Ca3Ni2BN4 (space group P-4m2) by DFT (r2SCAN) => magnetic moment per atom 0.00 Bohr magnetons per atom
monoclinic SmTaO4 (samarium tantalum oxide) (space group P2_1/c) by DFT (r2SCAN) => ρ 8.48 g/cm^3, energy above the lowest-energy combination of other phases 20 meV atom⁻¹; vs experiment: SmTaO4 (C2/c): density = 8.55 g/cm³ (X-ray diffraction)
orthorhombic CaPa2N4 (calcium protactinium nitride) (space group Pnma) by r²SCAN, of the electrons alone, at long wavelengths => n 2.888, n_max − n_min 0.172
monoclinic PbBeGeO4 (space group Cc) by DFT (PBEsol) => enthalpy of formation -1.89 eV/atom
PdPt2S6 (space group P3m1), temperature: 300 by r²SCAN+rVV10 => four-phonon contribution to the total scattering rate of heat-carrying phonons at 300 K (BTE, r2SCAN) 5 %, Λ50 at 300 K (phonon BTE, r2SCAN) 209.5 nm
cubic Rh-Cu-Al-Sn compound Rh8Cu3AlSn4 (space group Pm-3m) by DFT (r2SCAN) => enthalpy of formation -0.47 eV/atom
Li2ZnO2 (space group P42/nmc) by DFT (r2SCAN) => V/N 9.6 Å³ per atom
rhombohedral TeO3 (space group R-3c) by r²SCAN, averaged at 300 K => ⟨mh*⟩ 3.48 m_e
trigonal Li2Mg4S5 (lithium magnesium sulfide) (space group P-3m1) by DFT (r2SCAN) => V/N 16.9 Å³ per atom
monoclinic Ca3B2C4N4 (space group C2/m) by r²SCAN+rVV10 (remark: without LO-TO splitting) => top zone-centre optical mode 1961 cm⁻¹
hexagonal SrPtC3 (strontium platinum carbide) (space group P6/mmm) by r²SCAN with the coupling to phonons => r2SCAN Sommerfeld coefficient 2.93 mJ/(mol K²)
rhombohedral Ag2CaMgCl6 (silver calcium magnesium chloride) (space group R-3), temperature: 300 by PET-OMAD, anharmonic (SCPH), static frequency at 300 K (on a structure that the potential relaxed and DFT didn't) => static frequency of the lowest-lying zone-centre optic mode at 300 K by SCPH with a machine-learning interatomic potential 25 cm⁻¹
PbZrS3 (space group Pnma) by DFT (PBEsol) => V/N 22.7 Å³ per atom; vs experiment: volume = 23.63 Å³/atom (diffraction)
NaMg2Pd2Pt (space group P4/mmm) by DFT (r2SCAN) => V/N 16.5 Å³ per atom
rocksalt ZrN (space group Fm-3m) by linear response in PBEsol => electron-phonon coupling parameter λel-ph 0.68; vs experiment: electron–phonon coupling constant = 0.627 (by McMillan's formula from the critical temperature)
tetragonal RbInH4 (rubidium indium hydride) (space group I4_1/a) by DFT (r2SCAN) => V/N 18.6 Å³ per atom